{"compound": "Fe2PtPd", "space_group": "Pmmm", "method": "r2SCAN", "net magnetization [μ_B/atom]": 1.7}
{"compound": "ScHS2", "space_group": "Cmc21", "method": "PBE+D3(BJ)", "enthalpy of formation [eV/atom]": -1.3}
{"compound": "BaSrHgAs2", "space_group": "P3m1", "system": "+4.5% axial strain in the [1-100] direction", "method": "PBEsol", "V/N [Å³/atom]": 30}
{"compound": "YSc2In2N5", "space_group": "R-3m", "system": "+1% biaxial strain in the (11-20) plane", "method": "PBE", "remark": "doubtful", "average electron effective mass [m0]": 0.56}
{"compound": "zinc-blende CdTe", "space_group": "F-43m", "system": "uniaxially strained by +1% along [001], zero transverse strain", "method": "r2SCAN", "average nearest-neighbor distance [angstrom]": 2.849, "minimum distance from Cd to its nearest neighbors [angstrom]": 2.849, "maximum first-shell Cd–neighbour separation r_max [angstrom]": 2.849}
{"compound": "rutile TiO2", "method": "r2SCAN", "remark": "doubtful: it includes the strain energy of another functional's geometry", "enthalpy of formation [eV/atom]": -3.3, "lab value": "formation enthalpy -945 kJ/mol (rutile, 298.15 K)"}
{"compound": "murashkoite (FeP)", "system": "+1% (010) biaxial strain", "method": "vdW-DF-C09", "maximum local spin moment [μB]": 0.571, "lab value": "unstrained FeP (MnP-type orthorhombic, helimagnetic, Pnma): ordered moment 0.37 μB (for Fe, neutron diffraction)"}
{"compound": "Sr2HfSnO6", "space_group": "I4/m", "method": "PBEsol", "V/N [Å³/atom]": 13}
{"compound": "La2CoCuSb4", "space_group": "P-4m2", "method": "WC", "remark": "doubtful: it includes the strain energy of another functional's geometry", "enthalpy of formation [eV/atom]": -0.6}
{"compound": "BaMgS2O7", "space_group": "Ama2", "method": "r2SCAN", "V/N [Å³/atom]": 13}
{"compound": "SnO2", "space_group": "Cc", "method": "r2SCAN", "average electron effective mass [m0]": 0.49, "lab value": "SnO2 (P42/mnm): electron mass 0.3 m_e (density-of-states)"}
{"compound": "zinc-blende SiGe", "system": "-0.5% (001) biaxial strain", "method": "MACE-MPA-0 (machine-learned potential)", "V/N [Å³/atom]": 22}